{"compound": "Ti3AlC", "space_group": "Pm-3m", "expt.": "Poisson's ratio 0.25 (powder)", "method": "GGA-PBEsol", "isotropic Poisson ratio (VRH)": 0.227, "polycrystalline longitudinal elastic wave velocity v_l [km/s]": 8.501, "transverse wave speed c_T in a polycrystalline solid [km/s]": 5.050, "elastic-constant Debye temperature T_D [K]": 687.7}
{"compound": "Rb₆Te₂Se", "space_group": "Immm", "method": "GGA-PBEsol", "m_e* [m_e]": 0.30}
{"compound": "GaAlP2", "space_group": "P-4m2", "system": "+2.4% biaxial strain in the (110) plane", "method": "optB88-vdW", "directional harmonic mean hole mass ⟨1/m_h*⟩⁻¹ [m_e]": 0.244, "elastic strain energy [meV atom⁻¹]": 9.372, "mean in-plane normal stress in the tension-positive convention [GPa]": 2.849}
{"compound": "TiWCN", "space_group": "P4/mmm", "method": "GGA-PBEsol", "remark": "doubtful", "average electron speed at the Fermi level [10⁵ m/s]": 6.893}